First-principles data

optB88-vdW gives CuIn5S4Se4 [P-42m, no. 111] a calculated max. energy gap near EF of 0.283 eV and a calculated occupied-unoccupied gap of 0.283 eV. In the lab, CuIn5S4Se4 (phase not stated) shows a band gap of 1.3 eV (film, spray-pyrolysed).
HSE06 gives the neutral V_O defect in actinium oxychloride [P4/nmm, no. 129] (24-site supercell) a calculated max. energy gap near EF of 4.071 eV and a calculated occupied-unoccupied gap of 1.633 eV.
SCAN predicts that K2SnHfSe4 [P2/m, no. 10] has a calculated max. energy gap near EF of 0.234 eV and a calculated occupied-unoccupied gap of 0.234 eV.
rSCAN predicts that the Li_Mg defect (site 1 of 2) in Mg2Cd3ZnTe6 [Cm, no. 8] (x_Li = 25%) (remark: doubtful: the k-mesh, or the interpolation on it, may be too coarse) has a calculated max. energy gap near EF of 1.712 eV.
r2SCANh gives the Pb_Si defect in RbAu3Si [R3, no. 146] (substituted fraction x = 1/7) (remark: doubtful) a calculated max. energy gap near EF of 0.405 eV and a calculated occupied-unoccupied gap of 0.405 eV.
HSE06 gives substitutional vanadium on the Ag site in silver aluminum telluride [I-42d, no. 122] (substituted fraction x = 1/8) a calculated max. energy gap near EF of 0.839 eV, a calculated occupied-unoccupied gap of 0.839 eV, a total magnetic moment per cell of 4 μ_B and a max. atomic spin moment ms of 3.189 μ_B. In experiments on undoped AgAlTe2 (I-42d), the band gap is 2.35 eV.
r2SCAN predicts that the Zn_In defect (site 1 of 4) in In4Al3As6Sb [Cm, no. 8] (substituted fraction x = 1/12) has a calculated max. energy gap near EF of 0.549 eV and a calculated occupied-unoccupied gap of 0.000 eV.
LAK predicts that the neutral V_O defect (site 3 of 5) in LaBSiO5 [P31, no. 144] (24-site supercell) has a calculated max. energy gap near EF of 4.276 eV and a calculated occupied-unoccupied gap of 4.276 eV.
r2SCAN gives ScIn6AlN8 [C2/m] a calculated max. energy gap near EF of 1.099 eV and a calculated occupied-unoccupied gap of 1.099 eV.
MVS predicts that the neutral V_Ni defect in Na2NiO2 [Cmc21, no. 36] (30-site supercell) has a calculated max. energy gap near EF of 0.802 eV and a calculated occupied-unoccupied gap of 0.000 eV.
DD-PBE0 gives the Br_C defect in Sc4C3 [I-43d, no. 220] (substituted fraction x = 1/12) (remark: doubtful: the moment doesn't fit the electron count, so bands are partly filled on this k-mesh) a calculated max. energy gap near EF of 0.278 eV, a calculated occupied-unoccupied gap of 0.000 eV, a total magnetic moment per cell of 1.5 μ_B and a max. atomic spin moment ms of 0.131 μ_B.
evGW@r2SCAN predicts that the neutral Al_In defect in InAl3P2As2 [P3m1, no. 156] (72-site supercell) has a calculated max. energy gap near EF of 2.320 eV and a calculated occupied-unoccupied gap of 2.320 eV.
sX-LDA predicts that the neutral V_Mg defect in MgCdHg2Se4 [P3m1, no. 156] (32-site supercell) (remark: doubtful: the moment doesn't fit the electron count, so bands are partly filled on this k-mesh) has a calculated max. energy gap near EF of 0.596 eV, a calculated occupied-unoccupied gap of 0.000 eV, a total magnetic moment per cell of 1 μ_B and a max. atomic spin moment ms of 0.234 μ_B.
PBEsol gives the B_C defect (6-fold site) in CsC [Pnma, no. 62] (substituted fraction x = 1/16) (remark: doubtful: the cell isn't fully relaxed) a calculated max. energy gap near EF of 2.033 eV and a calculated occupied-unoccupied gap of 0.843 eV.
B3LYP predicts that Si substituting for Sb in In3SbS6 [P21/m] (1 in 4) has a calculated max. energy gap near EF of 1.608 eV, a calculated occupied-unoccupied gap of 1.608 eV, a total magnetic moment per cell of 1 μ_B and a max. atomic spin moment ms of 0.269 μ_B.
HSE06 gives the W_Mo defect (site 1 of 2) in Zn3Mo2O9 [P21/m, no. 11] (substituted fraction x = 1/4) a calculated max. energy gap near EF of 4.511 eV and a calculated occupied-unoccupied gap of 4.511 eV.
HSE06 gives a neutral S vacancy (4-fold site) in MnCr2S4 [P-1] (28-atom cell) a calculated max. energy gap near EF of 0.708 eV, a calculated occupied-unoccupied gap of 0.708 eV, a total magnetic moment per cell of 0.000 μ_B and a max. atomic spin moment ms of 4.289 μ_B.
evGW0@r2SCAN predicts that the neutral Sc_Ga defect (site 1 of 4) in ScGa4AlN6 [P3m1, no. 156] (36-site supercell) has a calculated max. energy gap near EF of 3.922 eV and a calculated occupied-unoccupied gap of 3.922 eV.
HSE06 gives the Pd_Ge defect in chalcopyrite cadmium germanium arsenide (substituted fraction x = 1/8) a calculated max. energy gap near EF of 0.226 eV and a calculated occupied-unoccupied gap of 0.000 eV. Experiment gives undoped CdGeAs2 (I-42d) a band gap of 0.53 eV (0 K).
r2SCAN+D3(BJ) gives the neutral V_Cu defect (9-fold site) in Cu2HfSe3 [P21/m, no. 11] (24-site supercell) a calculated max. energy gap near EF of 0.797 eV and a calculated occupied-unoccupied gap of 0.000 eV.
r2SCANh predicts that the Zn_Cu defect in MgCu2F8 [I422, no. 97] (substituted fraction x = 1/8) has a calculated max. energy gap near EF of 1.665 eV, a calculated occupied-unoccupied gap of 1.665 eV, a total magnetic moment per cell of 1 μ_B and a max. atomic spin moment ms of 0.303 μ_B.
N12 predicts that h-BN [P63/mmc] has a calculated max. energy gap near EF of 4.351 eV and a calculated occupied-unoccupied gap of 4.351 eV. Experimentally, it has a band gap of 5.8 eV (hexagonal, direct).
r2SCAN gives the Ba_Sr defect (site 2 of 2) in Sr5Cu2O8 [I4/mmm, no. 139] (substituted fraction x = 1/15) a calculated max. energy gap near EF of 0.830 eV and a calculated occupied-unoccupied gap of 0.830 eV.
HSE06 gives B substituting for Si (site 3 of 4) in SiGe [R3] (1 in 24) a calculated max. energy gap near EF of 0.818 eV and a calculated occupied-unoccupied gap of 0.000 eV. Measurements on Si0.5Ge0.5 (alloy, amorphous) find an optical gap of 1.43 eV (film, hydrogenated a-Si,Ge:H, about 50 at.% Ge, magnetron sputtered, Tauc plot).
r2SCAN predicts that Ni substituting for Ge in chalcopyrite ZnGeAs2 [I-42d] (1 in 8) has a calculated max. energy gap near EF of 0.234 eV and a calculated occupied-unoccupied gap of 0.000 eV. Experiment gives undoped ZnGeAs2 (chalcopyrite, I-42d) a band gap of 1.15 eV (at Γ).
HSE06 gives Cu2InAlSe4 [I-42m] a calculated max. energy gap near EF of 1.208 eV and a calculated occupied-unoccupied gap of 1.208 eV.
HSE06 predicts that the Al_Sn defect (site 2 of 2) in SnF3 [Fm-3m, no. 225] (substituted fraction x = 1/8) (remark: doubtful) has a calculated max. energy gap near EF of 1.591 eV, a total magnetic moment per cell of 1 μ_B and a max. atomic spin moment ms of 0.449 μ_B.
HLE17 gives Rb2SnAs2 [Ibam, no. 72] a calculated max. energy gap near EF of 1.374 eV and a calculated occupied-unoccupied gap of 1.374 eV.
rMS-RPBEl gives LaTaN2O [Pmc21, no. 26] a calculated max. energy gap near EF of 1.387 eV and a calculated occupied-unoccupied gap of 1.387 eV. In the lab, LaTaN2O (phase not stated) shows an optical gap of 2.0 eV (powder, diffuse reflectance onset).
vdW-DF3-opt2 predicts that Ba3Ti3PO8 [P1] (middle pair) has a calculated max. energy gap near EF of 0.633 eV and a calculated occupied-unoccupied gap of 0.633 eV.
HSE06 gives In3AlAs2Sb2 [Pm, no. 6] a calculated max. energy gap near EF of 0.247 eV and a calculated occupied-unoccupied gap of 0.247 eV.
r2SCAN gives In6GaSnP6 [P1, no. 1] (dopants close together) a calculated max. energy gap near EF of 0.489 eV and a calculated occupied-unoccupied gap of 0.489 eV.